compound; space group; case; measured; theory; result
Nb4VBe2Si; I4/mcm, no. 140; -; -; r2SCAN; "density 6.72 g/cm³; cohesive energy 5.70 eV/atom; states at Fermi level 0.733 per eV per atom"
CsGe; P-43n; -; volume 39.77 Å³/atom (296 K, diffraction); r2SCAN; volume 40.7 Å³ per atom
Ga2Te5; Cmc21, no. 36; (001) facet; -; r²SCAN+rVV10; surface energy 0.15 J/m²
MgCd2Sb2; P42/nmc, no. 137; -; -; r²SCAN+rVV10; bulk modulus 42 GPa
LiAu7; Fm-3m, no. 225; (211) facet; -; r2SCAN; surface energy 0.97 J/m²
K2AuAsS4; P21/m, no. 11; (001) facet; -; r²SCAN+rVV10; surface energy 0.32 J/m²
Bi2PTe3I3; P31m, no. 157; -; -; HSE06 with spin-orbit coupling; "band gap with spin-orbit coupling in HSE06 0.44 eV; spin splitting at the valence edge in HSE06 238 meV; spin splitting at the conduction edge in HSE06 298 meV; linear coefficient of the conduction edge's spin splitting in HSE06 3.15 eV Å; share of Rashba's pattern in the conduction edge's spins in HSE06 100 %; share of the conduction edge's spins on one axis in HSE06 50 %"
NbAs; I41md, no. 109; -; -; r2SCAN; "shear modulus 97 GPa; Young's modulus 245 GPa"
Zr3Re3O; Fd-3m, no. 227; -; -; r2SCAN; energy of formation -1.08 eV per atom
Si2Te3; R-3m, no. 166; -; Si2Te3 (hexagonal, P-31c): band gap 1.89 eV; rev-vdW-DF2; theoretical band gap 0.00 eV
PdBi; P63/mmc, no. 194; -; volume 22.04 Å³/atom (diffraction); r²SCAN, at 300 K with vibrations; volume at 300 K with vibrations by r2SCAN 22.91 Å³ per atom
RbNbO3; P4mm, no. 99; -; -; a fit to the RPA's screening (on r²SCAN's bands); inverse range of the screening 1.34 Å⁻¹
Lu3Au3Bi4; I-43d; temperature: 300, bands: hse06, carriers: holes, doping: 19; -; strained cells' stresses (r²SCAN+rVV10); longitudinal modulus, as AMSET was given it 134 GPa
BaCaN4; C2/m, no. 12; -; -; PBEsol; resistivity at 300 K 22.9 μΩ cm
NiTi2O5; Cmcm; -; -; r2SCAN; "shear modulus 74 GPa; Young's modulus 196 GPa"
MgMnGe; P4/nmm; double counting: fixed, bands: r2scan, kelvin: 600, wavelength: 5000; -; r²SCAN+DMFT at 600 K with a fixed double counting; "paramagnet's gap in DMFT's optics 0.0 eV; reflectance at 5000 nm by DMFT 74 %; absorption coefficient at 5000 nm by DMFT 16.9 per μm; weight of the conductivity under 0.5 eV by DMFT, as a share of the bands' 86 %; solar absorptance of a flat surface by DMFT 50 %; daylight transmittance of a metal's 10 nm film by DMFT 28 %"